First-principles data

We ran PBE0@PBE on a (010)-oriented ordered Hf0.5Zr0.5O2 surface (P2_1/m) (slab thickness = 7.2 Å) and found that its calculated minimum vertical band gap is 6.370 eV.
We ran PBE on a (11-20)-oriented ordered ZnS0.5Se0.5 surface (P3m1) (slab thickness = 7.9 Å) and found that its calculated minimum vertical band gap is 2.332 eV.
As measured, S1 Se1 W1 (alloy, P63/mmc) has an optical gap of 1.77 eV (1 layer, micro-photoluminescence peak). We ran PBE0@PBE on an atomically thin sheet of S1 Se1 W1 (P-3m1) (layer count 1) and found that its calculated minimum vertical band gap is 2.986 eV.
Experimentally, bulk Cd2 Se3 Zn1 (alloy, P63mc) has a band gap of 1.99 eV (295 K, photoluminescence). When a (100)-oriented Cd2 Se3 Zn1 surface (I-4m2) (slab thickness = 6.4 Å) is calculated with HSE06@PBE, the calculated minimum vertical band gap is 2.291 eV.
When a (100)-oriented In3 N6 Sc2 Y1 surface (C2/m) (slab thickness = 13.9 Å) is calculated with PBE, the calculated minimum vertical band gap is 1.778 eV.
In the lab, bulk ZnSe (F-43m) shows a band gap of 2.82 eV. When a (110)-oriented zinc selenide surface (slab thickness = 8.0 Å) is calculated with HSE06, the calculated minimum vertical band gap is 3.042 eV.
When a (11-20)-oriented As2 Ca1 Zn2 surface (P-3m1) (slab thickness = 8.4 Å) is calculated with HSE06@PBE, the calculated minimum vertical band gap is 1.543 eV.
We ran HSE06@PBE on a (110)-oriented hafnium silicate surface (F-43m) (slab thickness = 8.7 Å) and found that its calculated minimum vertical band gap is 2.438 eV.
When the (001) surface of Na2Be2O3 (P21/c) (4.9 Å film) is calculated with HSE06@PBE, the calculated minimum vertical band gap is 4.598 eV.
When a (11-20)-oriented ordered MgS0.5Se0.5 surface (R-3m) (slab thickness = 9.4 Å) is calculated with HSE06@PBE, the calculated minimum vertical band gap is 2.054 eV.
We ran PBE on the (010) surface of Al2InGa2P3As2 (Cm) (4.0 Å film) and found that its calculated minimum vertical band gap is 1.978 eV.
Experiment gives bulk CsCl (Pm-3m) a band gap of 8.4 eV (approximate, exciton absorption not clearly separated, optical absorption). We ran HSE06 on a (110)-oriented rock-salt cesium chloride surface (Fm-3m) (slab thickness = 7.3 Å) and found that its calculated minimum vertical band gap is 5.105 eV.
When a (110)-oriented double perovskite Ba2CaMoO6 surface (slab thickness = 5.9 Å) is calculated with r2SCAN, the calculated minimum vertical band gap is 3.019 eV.
Measurements on bulk Cd0.5Zn0.5Se (alloy, F-43m) find a band gap of 2.1 eV (experimental value quoted from Adachi's 2009 compilation). We ran PBE on a (010)-oriented ordered Cd0.5Zn0.5Se surface (Cm) (slab thickness = 4.1 Å) and found that its calculated minimum vertical band gap is 2.413 eV.
Experiment gives bulk SiO2 (P42/mnm) an optical gap of 8.75 eV (single crystal, 290 K, optical absorption threshold). When a (0001)-oriented alpha-quartz silica surface (slab thickness = 5.5 Å) is calculated with revPBE, the calculated minimum vertical band gap is 3.764 eV.
As measured, ZrO2 (tetragonal, P42/nmc) has a smallest direct gap of 5.87 eV (film, nanostructure, 5 nm layers in Al2O3 nanolaminate, Al2O3 absorption subtracted, optical transmission and reflection). When a (100)-oriented t-zirconia surface (slab thickness = 9.0 Å) is calculated with GLLB-SC, the calculated minimum vertical band gap is 5.804 eV.